Calculated properties

Hf4ZrS9Te (P3m1) / r2SCAN+D3(BJ) / volume 23.2 A^3/atom
Pd2Sn3 (P-3m1, trigonal) / WC / volume 21.1 A^3/atom
VFeCoIn (F-43m, cubic) / LDA (remark: not the ground state) / volume 12.5 A^3/atom
MgK2ZnH2F4 (I4/mmm) / LDA / volume 12.3 A^3/atom
Rh2PtCu2Al3 (Cmm2, orthorhombic) / HSE06 / volume 13.5 A^3/atom
Li2CdSiSe3Te (Cm) / optB88-vdW / volume 25.8 A^3/atom
SrPbN2 (I-42d, tetragonal) / LDA / volume 17.5 A^3/atom
HfSi5C6 (R3, rhombohedral), +3% isotropic strain within the (0001) plane / CHGNet 0.3.0 (machine-learned potential) / volume 11.4 A^3/atom
PbBiO2Br (I4mm, tetragonal) / SCAN / volume 20.4 A^3/atom
Cd5HgS4Se2 (C2, monoclinic) / r2SCAN+D3(BJ) / volume 22.5 A^3/atom
ZrRuSi (Pnma) / r²SCAN / volume 16.1 A^3/atom; vs measured: ZrRuSi (P-62m): volume 15.78 Å³/atom (diffraction)
ordered Mo0.5W2.5Pt (C2/m, monoclinic) / MACE-MPA-0 (machine-learned potential) / volume 15.8 A^3/atom
SrCaRu2P2 (Imma) / optB88-vdW / volume 22.7 A^3/atom
GeSi6C (R3m) / PET-OMat-S (machine-learned potential) / volume 18.4 A^3/atom
Bi3Sb2Te (P-3m1, trigonal) / BEEF-vdW / volume 34.2 A^3/atom
Au2SnGeTe4 (Fmm2) / PET-OMat-S (machine-learned potential) / volume 33.2 A^3/atom
HgSe (Cmc21, orthorhombic) / PBEsol / volume 28.9 A^3/atom; vs measured: HgSe (F-43m): volume 28.15 Å³/atom (diffraction)
MgCd2Zn2Se5 (Imm2) / PBEsol / volume 25.3 A^3/atom
La3AsS2 (Immm, orthorhombic) / PBEsol / volume 25.8 A^3/atom
Ca3PbS4 (P4/mmm, tetragonal) / PBEsol / volume 23.3 A^3/atom
rock salt CdS (Fm-3m, cubic) / r²SCAN / volume 20.3 A^3/atom; vs measured: CdS (F-43m): volume 24.81 Å³/atom (diffraction)
Pd2In3 (P-3m1, trigonal), -2.4% uniaxial deformation along [0001] / r²SCAN / volume 19.9 A^3/atom
Ba4Zn2BiAsSb2 (Pm, monoclinic) / PBEsol / volume 33.5 A^3/atom
BaAlAu2Zn (I-4m2) / PBEsol / volume 22.3 A^3/atom